First-principles data

At the DD-RSH-CAM with spin-orbit coupling level, AlInSeS2 (Cmc21, orthorhombic) shows a calculated VBM–CBM gap of 3.14 eV.
According to phonons alone in r²SCAN, at 300 K, MnP-type MoAs has a conduction-electron mean free path at room temperature calculated with r2SCAN plus any correction for spin-orbit interaction of 3.7 nm and an intrinsic (phonon-limited) resistivity ρ_e-ph at room temperature (r²SCAN plus SOC correction, if any) of 56.49 μΩ cm.
According to Boltzmann equation in PET-OMat, on a structure that the potential relaxed and DFT didn't, CoCuAg2O4 (P2/m, monoclinic) (temperature: 300) (remark: without scattering by spins) has a lattice thermal conductivity along the b axis at room temperature from the Boltzmann transport equation with a machine-learning potential of 25.29 W/(m K) and a c-axis phonon thermal conductivity κ_ph at room temperature (Boltzmann transport equation, MLFF) of 22.92 W/(m K).
At the r²SCAN+U level, KGe2V3O9 (P63/mmc, hexagonal) shows a maximum atomic magnetic moment μ_max of 1.49 μB, a μ_0M_s of 0.00 T and a magnetic energy difference ΔE = E_other − E_FM (lowest-energy other order) of -4 meV per magnetic atom.
At the HSE06 hybrid DFT level, Zn4CdTe5 (I-4, tetragonal) shows a ΔH_f of -0.61 eV atom⁻¹.
At the BSE on r²SCAN level, monoclinic Mo2HfO8 (C2/c, monoclinic) shows an oxygen K-edge XANES linear dichroic signal of 2.30 Mb and a BSE core-exciton binding energy of the first O K-edge peak of 1.8 eV.
According to r2SCAN meta-GGA, AgCa2Si3 (Fmmm, orthorhombic) has a mean atomic volume of 21.5 Å³/atom. When AgCa2Si3 (Fmmm) is measured, the volume is 21.55 Å³/atom (diffraction).
According to r²SCAN+U, Cu3P2O8 (P-1, triclinic) has a calculated VBM–CBM gap of 2.09 eV.
According to vdW-DF3-opt2, Cd2AuK (R3m, rhombohedral) has a mean atomic volume of 29.6 Å³/atom.
According to r²SCAN+rVV10, Sc3BO6 (Pnma, orthorhombic) has a magnetic moment of 0.00 Bohr magnetons per atom.
At the r2SCAN meta-GGA level, Y4AsSe3 (I4/mmm, tetragonal) shows a shear modulus G of 45 GPa and a Young's modulus E of 115 GPa.
According to DD-r²SCANH with spin-orbit coupling, tetragonal Y2Ge2O7 has a lowest direct band-to-band transition energy minus band gap in DD-r2SCANH of 0.00 eV.
According to Boltzmann equation in r²SCAN+rVV10, InCd2AgSe4 (I-42m, tetragonal) has a wave-like tunneling fraction of the lattice thermal conductivity at room temperature from the Boltzmann transport equation with r2SCAN of 8.09 %, a maximum-to-minimum directional phonon thermal conductivity ratio at room temperature from vdW-corrected r²SCAN of 1.09, a lattice thermal conductivity along the least conductive direction at room temperature (dispersion-corrected r2SCAN) of 1.38 W/(m K), a mean fractional phonon linewidth ⟨Γ/ω⟩ at room temperature from vdW-corrected r²SCAN of 3.7 % and a r2SCAN BTE lattice thermal conductivity at room temperature, averaged over x, y and z of 1.42 W/(m K).
According to r²SCAN+rVV10, LiCu5I6 (C2) has a mean atomic volume of 27.5 Å³/atom.
At the Boltzmann equation in r²SCAN level, CaWO4 (I41/a) shows a wave-like tunneling fraction of the lattice thermal conductivity at room temperature from the Boltzmann transport equation with r2SCAN of 12.76 %, a highest-to-lowest directional ratio of lattice thermal conductivity κ_l at room temperature obtained by solving the BTE with r2SCAN force constants of 1.11, a lowest directional κ_L at room temperature (r2SCAN) of 2.64 W/(m K), an average relative linewidth ⟨Γ/ω⟩ at room temperature from the r2SCAN phonon Boltzmann equation of 2.75 % and a r2SCAN BTE lattice thermal conductivity at room temperature, averaged over x, y and z of 2.83 W/(m K). Measurements on it find a thermal conductivity of 4.6 W/(m K) (single crystal).
According to r2SCAN meta-GGA, the (010) surface plane of Al3Cu7Th2 (P2/m, monoclinic) has an E_surf of 1.71 J/m².